Computed values

HSE06 run on Al₂C₂Ca (space group P-3m1), pressure: 8 GPa finished: computed band gap = 1.6 eV
vdW-DF3-opt1 run on IrNaS₂ (space group R-3m) finished: computed band gap = 0.9 eV
BEEF-vdW run on B₄InN₄P (space group R3m) finished: computed band gap = 0.0 eV
MN15 run on Al₃AsInP₃ (space group Pmm2), pressure: 3 GPa finished: computed band gap = 3.1 eV
rev-vdW-DF2 run on Cu₂SrTe₂ (space group I4/mmm), -1.2% [100] uniaxial strain (remark: doubtful: the gap is so narrow that the bands may be crossed or inverted) finished: computed band gap = 0.1 eV
GW (G0W0 from r2SCAN) run on Ba₂CaS₄Sr (space group Cmmm) finished: computed band gap = 3.9 eV
r2SCAN+rVV10 run on r-BN (space group R3m), -1% [11-20] uniaxial strain finished: computed band gap = 4.6 eV; vs lab value: unstrained BN (3-layer polytype, R3m): optical gap = 5.95 eV (8 K, micro-photoluminescence)
GAM run on zinc-blende PbSe finished: computed band gap = 0.6 eV; vs lab value: PbSe (phase not stated): band gap = 0.27 eV (300 K, direct, at L point)
DD-r2SCANH run on YAl2Ga2N5 (space group R3m) finished: computed band gap = 3.6 eV
MGGAC run on galena (PbS) (space group Fm-3m), +0.5% uniaxial strain along [110] finished: computed band gap = 0.7 eV; vs lab value: unstrained PbS (Fm-3m): band gap = 0.41 eV (bulk)
LDA run on CdPd₂Zr (space group Fm-3m) finished: computed band gap = 0.0 eV
BEEF-vdW run on CuGa₂LiSe₄ (space group I-42m), -0.5% [100] uniaxial strain finished: computed band gap = 0.5 eV